Simulation summary

1. LaPtSb in F-43m: PBEsol formation energy -1.15 eV atom⁻¹
2. RbNaCdF₆ in P312, shear strain of +1.5% between the [11-20] and [0001] directions: r2SCAN wavenumber of the lowest-lying optical phonon at the Brillouin zone centre (negative if imaginary) 36.68 cm^-1
3. TiPtSi in F-43m: LAK formation energy -1.01 eV atom⁻¹
4. ZrTaSi₂O₇ in C2: PBEsol (remark: doubtful: the cells may be in different spin or electronic states, so their differences needn't come from the stated change) cell volume per atom 11.8 Å3/atom
5. AgAlSe2O8 in C2/m: SevenNet-0 (machine-learned potential) bulk elastic modulus 35 GPa
6. VRh in Cmmm, +3% biaxial strain in the (100) plane: SevenNet-0 (machine-learned potential) wavenumber of the lowest-lying optical phonon at the Brillouin zone centre (negative if imaginary) 84.97 cm^-1
7. CaCu₃Ge in P4mm: r2SCAN average DOS within approximately ±0.2 eV of the Fermi level 0.392 states/eV per atom, polarization-averaged intraband plasma energy 6.309 eV, Drude plasma frequency for light polarized in the basal plane 5.536 eV, c-axis unscreened plasma energy 7.622 eV, direction-averaged resistivity scaling figure of merit (ρ_0λ) 10.40 10⁻¹⁶ Ω m², basal-plane ρλ 12.78 10⁻¹⁶ Ω m²
8. SrN₆ in Fddd: PET-MAD-S 1.6 (machine-learned potential) formation energy -0.28 eV atom⁻¹ [observed: formation enthalpy 8.8 kJ/mol (298 K)]
9. SrH4O2BrCl in Cm: vdW-DF-C09 cell volume per atom 16.6 Å3/atom
10. Fe₃PtB₂ in Fmm2: r2SCAN density 10.60 g/cm³, average distance from each atom to its closest neighbor 2.212 Å, unit cell dimension a 4.376 Å, lattice parameter b 7.335 Å, unit cell dimension c 7.502 Å, avg. NN distance at the Pt site (15 neighbors) 2.584 Å
11. InAlSe₃ in R32: PET-OMAD-S (machine-learned potential) wavenumber of the lowest-lying optical phonon at the Brillouin zone centre (negative if imaginary) 62.39 cm^-1
12. Ti₃Sn in Pmmn: r2SCAN average DOS within approximately ±0.2 eV of the Fermi level 1.031 states/eV per atom
13. CsNO₂ in Cm: PBEsol static k value 5.7
14. K₂PbHfTe₄ in P2/m, at 2 GPa: PET-OMAD-S (machine-learned potential) wavenumber of the lowest-lying optical phonon at the Brillouin zone centre (negative if imaginary) 33.63 cm^-1
15. AuInTe₂ in I-42m: mBEEF formation energy -0.37 eV atom⁻¹
16. HfTaB4 in Pmmm, on the lattice of HfZrB4: r2SCAN average distance from each atom to its closest neighbor 2.048 Å, avg. NN distance at the Ta site (12 neighbors) 2.524 Å
17. Ti₂PtLiIn₂ in P-6m2: MACE-MPA-0 (machine-learned potential) (remark: without LO-TO splitting) ω_max(Γ) 406 cm^-1
18. Cu2HgSnS4 in I-42m, +1% uniaxial strain along [110]: HISS computed energy gap 1.33 eV [observed: unstrained Cu2HgSnS4 (I-42m): band gap 0.83 eV (powder, UV/Vis/NIR diffuse reflectance)]
19. MgTiRu2 in P4/mmm, on the lattice of MgVRu2: HSE06 computed energy gap 0.00 eV
20. Au₃VTe₄ in P-43m: AK13 (remark: doubtful) electron effective mass m* 1.51 m₀
21. Y2Sc2InN5 in Immm: HSE06 computed energy gap 1.62 eV
22. NiSn in Cmcm: PBEsol density 9.244 g/cm³, average distance from each atom to its closest neighbor 2.570 Å, unit cell dimension a 3.374 Å, lattice parameter b 9.507 Å, unit cell dimension c 3.974 Å, avg. NN distance at the Ni site (9 neighbors) 2.638 Å
23. BaCdGaGe₂ in I-4m2: HSE06 computed energy gap 0.00 eV
24. ZrTaS₄ in Cm: HSE06+D3(BJ) cell volume per atom 19.6 Å3/atom
25. Sr2Fe3O5 in Cmmm: r2SCAN density 5.109 g/cm³, average distance from each atom to its closest neighbor 2.100 Å, unit cell dimension a 3.982 Å, unit cell dimension c 3.504 Å, avg. NN distance at the Fe site (4 neighbors) 1.980 Å
26. BiAsO4 in I41/a: r2SCAN+D3(BJ)-ATM wavenumber of the lowest-lying optical phonon at the Brillouin zone centre (negative if imaginary) 79.58 cm^-1, one-third of the trace of the high-frequency dielectric tensor 4.965, long-wavelength refractive index n_∞ averaged over polarisation directions 2.228, birefringence Δn (n_e − n_o) -0.035 [observed: refractive index 2.2 (tetrarooseveltite, scheelite type, at 589 nm, mean index)]
27. Pd3PtGe4 in Pm: LDA average DOS within approximately ±0.2 eV of the Fermi level 0.270 states/eV per atom
28. CsMg₂Cd₂As₃ in P4mm: r2SCAN (remark: doubtful: two programs disagree under PBEsol) electron effective mass m* 0.28 m₀
29. Pd₃Sn₂S₂ in R-3m: HSE06 average DOS within approximately ±0.2 eV of the Fermi level 0.281 states/eV per atom
30. Hf₂TiS₅Se in Cm: r2SCAN+rVV10 unit cell dimension a 13.28 Å, lattice parameter b 3.585 Å, unit cell dimension c 8.615 Å, density 5.429 g/cm³, average distance from each atom to its closest neighbor 2.497 Å, angle β between the conventional lattice vectors a and c 106.1 deg
31. LaHgHfBi₃ in P2₁/m: HISS computed energy gap 0.00 eV
32. GaAl₃As₂Bi₂ in P3m1, with the lattice vectors of GaAl₃As₂Sb₂: MS-B86bl average DOS within approximately ±0.2 eV of the Fermi level 0.046 states/eV per atom